{"formula": "CsCl-type HfRu", "case": "(110) surface, 9.1 Å slab", "xc": "DFT (PBE)", "work function [eV]": 4.36}
{"formula": "ScGaAl₂P₄", "sg": "P4/mmm", "case": "(110) surface, 10.3 Å slab", "xc": "WC", "work function [eV]": 4.67}
{"formula": "ScAu3", "sg": "P63/mmc", "case": "(0001) surface, 7.2 Å film", "xc": "DFT (r2SCAN)", "work function [eV]": 4.27}
{"formula": "TiTaC2", "sg": "R-3m", "case": "(10-10) surface, 4.5 Å film", "xc": "DFT (PBEsol)", "work function [eV]": 4.36}
{"formula": "HfWC", "sg": "P3m1", "case": "(112̄0) surface, 7.7 Å slab", "xc": "DFT (PBEsol)", "work function [eV]": 3.56}
{"formula": "Pt2Si", "sg": "I4/mmm", "case": "(100) surface, 7.9 Å film", "xc": "DFT (PBE)", "work function [eV]": 5.24, "lab value": "Pt2Si (I4/mmm): work function 5.17 eV (photoemission in ultrahigh vacuum)"}
{"formula": "ZrMoN₂", "sg": "P6̄m2", "case": "(112̄0) surface, 7.4 Å slab", "xc": "DFT (PBEsol)", "work function [eV]": 3.82}
{"formula": "ordered PdGe₀.₅Si₀.₅", "sg": "Pmn2₁", "case": "(100) surface, 3.4 Å slab", "xc": "DFT (PBE)", "work function [eV]": 4.86}
{"formula": "Re₃Ni", "case": "(0001) film, ≈9 Å thick, Ni → Pt substitution at the outermost Ni sites", "xc": "MS2", "work function [eV]": 5.50}
{"formula": "YCl", "sg": "R-3m", "case": "sheet, 1 layer", "xc": "PBE+D3(BJ)", "work function [eV]": 4.77}
{"formula": "W₂MoSi₆", "sg": "C222", "case": "(001) surface, 6.6 Å slab", "xc": "r²SCAN+D3(BJ)", "work function [eV]": 4.17}
{"formula": "Hf", "case": "(10-10) film, about 11 Å thick, with Ti for the outermost Hf", "xc": "DFT (PBEsol)", "work function [eV]": 4.19}